Within rev-vdW-DF2, GeSc₄Te₇ in P-3m1 is found to have an electron effective mass of 0.59 electron masses. Within TPSS, CInZr₂ MAX phase is found to have a calculated band gap of 0.00 eV. Within MACE-MPA-0 (machine-learned potential), Zr2GaBiTe2 in P-4m2 is found to have a shear modulus (Hill average) of 47.69 GPa, a Young's modulus (Hill average) of 119.4 GPa, an elastic constant C11 of 119.4 GPa, an elastic constant C12 of 69.03 GPa, an elastic constant C13 of 50.20 GPa and an elastic constant C33 of 144.6 GPa. GeSi₃ in Imm2 was studied in GGA-PBEsol, where its volume equals 20.7 Å³ per atom. Within r²SCAN+rVV10, Al₂CaHfO₆ in P4/mmm (remark: without LO-TO splitting) is found to have a highest zone-center phonon of 858 cm⁻¹. Within GGA-PBE, Ga4AlAs5 in I-4m2 (on the lattice of Ga4AlP5) is found to have a lowest optical phonon at the zone centre (negative if imaginary) of 55.78 cm⁻¹. Within GGA-PBE, KLaO₆Sn₂ in P4/mmm is found to have an electron effective mass of 0.21 electron masses. Within MACE-MPA-0 (machine-learned potential), O₅TiW in I4mm (under an applied pressure of 20 GPa) is found to have a volume of 15.2 Å³ per atom. Within GGA-PBEsol, Ca₂FeMoO₆ double perovskite (-3% (010) biaxial strain) (remark: doubtful) is found to have a calculated band gap of 0.16 eV. MoS₂Se₂Ta in P-6m2 (-2.4% (0001) biaxial strain) was studied in PBE+D3(BJ) (remark: without LO-TO splitting), where its highest zone-center phonon equals 397 cm⁻¹. Within DFT-LDA, MgAg in P3m1 (remark: doubtful) is found to have a density of states within about 0.4 eV of the Fermi level of 0.322 states/eV per atom. CdCoF₆K₂ in C2 was studied in PBE+U, where its volume equals 15.9 Å³ per atom. Al₄GaInN₆ in Cm (-3% (010) biaxial strain) was studied in GGA-PBEsol, where its calculated smallest direct gap equals 2.524 eV. Al₃Cu in P4/mmm was studied in EAM (force field), where its volume equals 15.5 Å³ per atom. When MgO2Zn (alloy, P63mc) is measured, the band gap is 4.5 eV (film). Within GW (G0W0@PBE), MgO₂Zn in P3m1 is found to have a calculated band gap of 3.45 eV. Sb₂Se₂Te in R-3m (+1% (0001) biaxial strain) was studied in PBE+D3, where its energy relative to the unstrained cell equals 1.637 meV/atom and its mean in-plane stress, positive in tension equals 0.750 GPa. Within Stillinger-Weber (force field), Hg₂SeTe in R3m (remark: without LO-TO splitting) is found to have a highest zone-center phonon of 206 cm⁻¹. Within GGA-PBE, a two-dimensional crystal of HfMoSe₂Te₂ (remark: doubtful) is found to have a work function of 4.50 eV. HfSi₄V in Amm2 (under an applied pressure of 20 GPa) was studied in GGA-PBE, where its density of states within about 0.2 eV of the Fermi level equals 0.505 states/eV per atom. When unstrained AlF3 (R-3c) is measured, the static permittivity is 6. cubic AlF₃ (+3% strain along the [001] axis, no transverse cell relaxation) was studied in GGA-PBEsol, where its static dielectric constant equals 5.1. Al₃AsNP in P3m1 was studied in PET-OMAD-S (machine-learned potential), where its formation energy equals -0.50 eV per atom. Ca2SrZr3O9 in P4/mmm was studied in SevenNet-l3i5 (machine-learned potential), where its volume equals 14.5 Å³ per atom. CGe₇Ti₈ in F-43m was studied in PET-OMat-S (machine-learned potential), where its volume equals 22.3 Å³ per atom. Within GGA-PBEsol, Na2GeO2 in P212121 (on the lattice of Na2SnO2) is found to have an elastic Debye temperature of 317.2 K. Within PET-OMat-S (machine-learned potential), GeSi₂ in P3m1 is found to have a shear modulus (Hill average) of 56.18 GPa, a Young's modulus (Hill average) of 135.0 GPa, an elastic constant C11 of 157.6 GPa, an elastic constant C12 of 38.77 GPa, an elastic constant C13 of 29.57 GPa and an elastic constant C33 of 167.5 GPa. Within GGA-PBE, alpha-GeTe in R3m (+2.25% (0001) biaxial strain) is found to have an energy relative to the unstrained cell of 7.370 meV/atom and a mean in-plane stress, positive in tension of 1.826 GPa. Within r²SCAN, F₄FeO₁₂V₇ in Amm2 is found to have a magnetic moment of 0.62 μB per atom. Within PW91, NbO₄Ti in I-4m2 (-0.8% (001) biaxial strain) is found to have a density of states within about 0.2 eV of the Fermi level of 0.594 states/eV per atom, a spin polarisation near the Fermi level of 73.92 % and a largest spin moment on one atom of 0.411 μB. Zn2Sn3O8 in C2/m was studied in PBE+D3(BJ) (remark: doubtful), where its hole mass (harmonic mean over directions) equals 5.056 m_e. Within r²SCAN, FeN₂V in P-4m2 (remark: doubtful: it includes the strain energy of another functional's geometry) is found to have a formation energy of -0.52 eV per atom. TaNbC2 in P-6 was studied in RPBE (remark: doubtful: it includes the strain energy of another functional's geometry), where its formation energy equals -0.12 eV per atom. Al4PAs3 in Pc was studied in r²SCAN+rVV10 (remark: doubtful), where its electron effective mass equals 0.31 electron masses.